- ordered PbTe0.5S0.5 (#123): DFT (PBE) volume per atom 31.4 Å3/atom
- TiZr2Al (#166), under uniaxial strain of -0.8% in the [11-20] direction: EAM (force field) volume per atom 20.5 Å3/atom
- TaNbO5 (Pm): PET-MAD-S 1.6 (machine-learned potential) volume per atom 13.8 Å3/atom
- Sn6C5Ge (#157): DFT (r2SCAN) volume per atom 17.8 Å3/atom
- HfNbGe4 (#22), -1.5% (001) biaxial strain: PET-MAD-S 1.6 (machine-learned potential) volume per atom 16.4 Å3/atom
- AgMnZrO4 (#74): PBE+U volume per atom 13.5 Å3/atom
- Nb2VRe3Ge3 (#46): DFT (PBE) volume per atom 15.6 Å3/atom
- open-framework elemental silicon (Si24): GFN1-xTB (tight binding) volume per atom 23.7 Å3/atom [measured: Si (Fd-3m): volume 20.02 Å³/atom (300 K, diffraction)]